Simulation summary

compound  symmetry  case  expt.  method  result
Ti3VAl2N2  P3m1  (0001) surface  -  r2SCAN  surface energy per unit area 2.32 J/m^2
As4Se3S3  Pmc21  -  As4Se3S3 (amorphous): density = 3.92 g/cm³  r²SCAN+rVV10  crystallographic density Dx 4.55 g/cm3; signed distance to the hull of all other phases (positive above) 59 meV per atom; cohesive energy Ec 3.06 eV atom⁻¹
manganese cobalt phosphide (MnCoP2)  Pmc2_1  -  -  r2SCAN  elastic shear modulus 127 GPa; Young's modulus 302 GPa
Ge3Se4  C2/m  -  -  r²SCAN+rVV10  incompressibility 56 GPa
Er-Mg-Au compound ErMgAu  P-62m  -  -  r2SCAN  ΔHf -0.74 eV atom⁻¹
Pd-Ag-Sn compound Pd15AgSn4  P4/mmm  (112) slab  -  r2SCAN  surface energy per unit area 1.43 J/m^2
ordered CdTe0.5Se0.5  P-4m2  silver at the cadmium position  -  r²SCAN+rVV10, against HSE06's band edges  acceptor CTL w.r.t. VBM 0.21 eV; depth of the defect's deepest level from the nearer band edge 0.21 eV; defect emission peak energy 1.05 eV; classical carrier capture barrier ΔEb 2.83 eV
M'-type gadolinium tantalate  -  -  -  PBEsol ΔSCF, scaled to measurement  predicted lowest Ce³⁺ 4f → 5d excitation energy 3.15 eV